{"compound": "Sc3AsTe", "space_group": "No. 11", "method": "PBEsol, harmonic", "minimum PBEsol ω_opt at Γ (< 0 if imaginary) [cm^-1]": 78, "PBEsol maximum zone-center phonon frequency without the nonanalytic term [cm^-1]": 278, "PBEsol frequency of the softest cell-doubling mode (negative values denote imaginary modes) [cm^-1]": 33, "most negative phonon frequency (PBEsol, 0 if no imaginary modes) [cm^-1]": 0, "ω_max (PBEsol phonons) [cm^-1]": 282, "⟨ω_ph⟩ from PBEsol [cm^-1]": 169}
{"compound": "K2Pb3I8", "space_group": "C2/m", "method": "r2SCAN+rVV10", "bulk modulus B_0 [GPa]": 12}
{"compound": "Ca4NiO6", "space_group": "R-3c", "system": "(10-11) surface, no spin", "method": "DFT (r2SCAN)", "E_surf [J m⁻²]": 1.68}
{"compound": "ScIn", "space_group": "P4/mmm", "system": "(110) surface", "method": "RPBE", "remark": "on (110), next to In and Sc", "RPBE dissociative adsorption energy of H2 (adjacent fragments) [eV]": 0.27}
{"compound": "Hf3Cu4Si2", "space_group": "No. 189", "method": "DFT (r2SCAN)", "formation energy per atom [eV per atom]": -0.53}
{"compound": "Sr16CrGe15O48", "space_group": "No. 225", "method": "r2SCANh", "computed energy band gap [eV]": 1.72}
{"compound": "Ca2V2O7", "space_group": "No. 2", "observed": "band gap = 2.67 eV (powder, UV-visible absorption edge)", "method": "GW (G₀W₀@r2SCAN)", "computed energy band gap [eV]": 5.17}
{"compound": "Ca4Al6O12Se", "space_group": "No. 217", "method": "DFT (r2SCAN)", "shear modulus [GPa]": 31, "Young's modulus of elasticity [GPa]": 84}
{"compound": "brezinaite (Cr3S4)", "space_group": "C2/m", "method": "DFT (r2SCAN)", "shear modulus [GPa]": 45, "Young's modulus of elasticity [GPa]": 112}
{"compound": "CaZn2Al2(100)", "space_group": "No. 139", "method": "r2SCAN+rVV10", "vacuum work function [eV]": 4.09}
{"compound": "SrGeSe2", "space_group": "Pmc21", "system": "start: r²SCAN", "method": "GW (G₀W₀@r2SCAN)", "computed energy band gap [eV]": 1.32}
{"compound": "GeSe3", "space_group": "P21/m", "system": "(100) surface", "method": "band alignment in G0W0 (on r2SCAN's bands)", "remark": "about 0.5 eV less on a face of like energy; the crystal distorts in a learned potential", "G0W0 driving force for photocatalytic hydrogen evolution at pH 7 [eV]": -0.36, "lower of the G0W0 driving forces for HER and OER on the most stable facet at pH 7 [eV]": -0.36}
{"compound": "ZrNb5C4", "space_group": "No. 12", "method": "DFT (r2SCAN)", "formation energy per atom [eV per atom]": -0.63}
{"compound": "SiSeS", "space_group": "No. 14", "system": "I at the Se position (I_{Se})", "method": "the study of a defect (r2SCAN+rVV10, against HSE06's band edges)", "defect formation energy for a midgap Fermi level, minimized over the allowed atomic chemical potentials [eV]": 1.83}
{"compound": "MgGaH5", "space_group": "Pnma", "method": "DFT (r2SCAN)", "mean atomic volume [Å³/atom]": 12.0}
{"compound": "Nb3Te", "space_group": "Pm-3n", "system": "(100) surface", "method": "DFT-LDA", "vacuum work function [eV]": 4.12}
{"compound": "GaO", "space_group": "No. 44", "method": "hybrid DFT (HSE06)", "computed direct gap E_g^dir [eV]": 2.96}
{"compound": "Zr5N2(71-1)", "space_group": "No. 15", "method": "r2SCAN+rVV10", "E_surf [J m⁻²]": 2.29}
{"compound": "In7V8WO28", "space_group": "C2", "method": "r2SCAN+U", "total magnetic moment per atom [μ_B/atom]": 0.25}
{"compound": "Gd2MgPtO6", "space_group": "No. 14", "system": "He in an interstitial position (He_{i})", "method": "DFT (r2SCAN)", "change in total magnetic moment of the cell on adding one He atom [Bohr magnetons]": 0.00}
{"compound": "La3SbO7", "space_group": "No. 63", "method": "DFT (r2SCAN)", "bulk modulus B_0 [GPa]": 129}
{"compound": "ScZr2Sb(211)", "space_group": "No. 131", "method": "r2SCAN+rVV10", "E_surf [J m⁻²]": 1.45}
{"compound": "trirutile Bi2MgO6", "method": "r2SCAN+rVV10", "calculated density [g cm⁻³]": 7.88, "cohesive energy E_c [eV per atom]": 4.12}
{"compound": "C6O2F4", "space_group": "P21/c", "system": "(101) surface", "method": "r2SCAN+rVV10", "E_surf [J m⁻²]": 0.14}